Simulation summary

compound & symmetry & method & formation energy [eV/atom] & measured \\
\hline
CrBr$_2$F & Immm, no. 71 & r2SCAN+rVV10 & -1.74 & - \\
K$_2$S$_2$ & P-62m, no. 189 & HSEsol & -1.04 & formation enthalpy = -432 kJ/mol (powder, 298.15 K, National Bureau of Standards selected value from evaluated thermochemical measurements) \\
O2H5I & Cm & r2SCAN+rVV10 & -0.84 & - \\
Mg3Hf2Ta2S8 & P2/m & DFT-PBEsol & -1.35 & - \\
ScKS$_2$ & R-3m, no. 166 & DFT-r2SCAN & -2.04 & - \\
Sr2MnReO6 & P21/c & r2SCAN+U & -2.59 & - \\
CdBe$_2$Ni$_2$ & I4/mmm, no. 139 & DFT-r2SCAN & 0.10 & - \\
Mo$_2$HfTe$_2$O$_{12}$ & P-42$_1$c, no. 114 & DFT-r2SCAN & -1.99 & - \\
SO$_3$Cl$_2$ & P2$_1$, no. 4 & rev-vdW-DF2 & -0.68 & - \\
ReTe$_2$ & P-1, no. 2 & r2SCAN+rVV10 & -0.11 & - \\
CrP2O7 & P21 & r2SCAN+rVV10 & -2.29 & - \\
Cs$_2$SO$_4$ & P-3m1, no. 164 & DFT-PBE & -1.84 & Cs2SO4 (orthorhombic, Pnma): formation enthalpy = -1443 kJ/mol \\
RbBS$_3$ & P2$_1$/c, no. 14 & DFT-r2SCAN & -0.84 & - \\
BeCuTl$_2$Cl$_6$ & P2$_1$/m, no. 11 & r2SCAN+rVV10 & -1.24 & - \\
CdCl2-type NiCl2 & R-3m & r2SCAN+U & -1.04 & formation enthalpy = -75.5 kcal/mol (298 K) \\
TlAu$_3$Rb$_2$As$_2$ & R-3m, no. 166 & r2SCAN+rVV10 & -0.34 & - \\
Pb$_2$Rh$_3$Sr & P6/mmm, no. 191 & DFT-r2SCAN & -0.29 & - \\
Co2VO5 & P-1 & DFT-PBE & -1.52 & - \\
MoSrBa$_2$O$_6$ & P2$_1$/c, no. 14 & DFT-PBEsol & -2.71 & - \\
Na2La2O2Br5 & C2/m & DFT-r2SCAN & -2.44 & - \\
Ba$_3$BN$_3$ & P4/mmm, no. 123 & DFT-r2SCAN & -1.00 & - \\
Ca4SbPO & P4/nmm & r2SCAN+rVV10 & -1.90 & - \\
ordered K$_{0.5}$Na$_{0.5}$Rh$_2$As$_2$ & P4/mmm, no. 123 & DFT-r2SCAN & -0.66 & - \\
FeCeSi$_2$ & Cmcm, no. 63 & DFT-PBE & -0.69 & - \\